DFT results

[PBE+D3(BJ)] 1T'-TaTe2 (C2/m): shortest distance from Ta to its first shell of neighbours = 2.671 Å, longest distance from Ta to its first shell of neighbours = 2.892 Å
[PET-OMat-S (machine-learned potential)] matlockite-type BaFCl: volume = 24 Å³ per atom; vs lab value: volume = 23.25 Å³/atom (diffraction)
[PBE] HfTi2CN2 (Imm2, no. 44): density of states within about 0.2 eV of the Fermi level = 0.361 states/eV per atom
[PBEsol] Pt2Mo-type Ni2V, -2% axial strain in the [100] direction (remark: without LO-TO splitting): highest zone-center phonon = 284 cm⁻¹
[PBE] MoCdCl6 (R-3m, no. 166): magnetic moment = 0.2 μB per atom
[PET-OMat-S (machine-learned potential)] Cu2Mn2GeSb (Pmm2, no. 25), +2% biaxial strain parallel to (100), zero out-of-plane strain: energy relative to the unstrained cell = 6.653 meV/atom, mean in-plane stress, positive in tension = 3.312 GPa
[r²SCAN] Zn5CuO6 (Cm, no. 8): largest spin moment on one atom = 0.626 μB
[PBE] CsCl-type AlRu: density of states within about 0.2 eV of the Fermi level = 0.813 states/eV per atom, mean Fermi velocity = 5.455 10⁵ m/s, Drude plasma energy (mean over directions) = 7.689 eV, resistivity times mean free path, ρλ (mean over directions) = 5.623 10⁻¹⁶ Ω m²
[GFN1-xTB (tight binding)] Ga4AlP5 (R3m): shear modulus (Hill average) = 38.97 GPa, Young's modulus (Hill average) = 98.31 GPa, elastic constant C11 = 127.3 GPa, elastic constant C12 = 43.12 GPa, elastic constant C13 = 35.28 GPa, elastic constant C33 = 135.5 GPa
[PBE0@PBE] Ca2Cd2SbAsI2 (Fmm2), +1.2% shear strain between [001] and [100]: calculated smallest direct gap = 2.645 eV
[PBE+D3(BJ)] W3NbS8 (Cmcm, no. 63): density = 7.070 g/cm³, mean distance to the nearest neighbour = 2.412 Å, lattice constant a = 6.395 Å, lattice constant b = 11.08 Å, lattice constant c = 11.95 Å
[PBEsol] Ba6LiNaN2 (P-6m2, no. 187), +3% biaxial strain parallel to (0001), zero out-of-plane strain: calculated band gap = 0.0 eV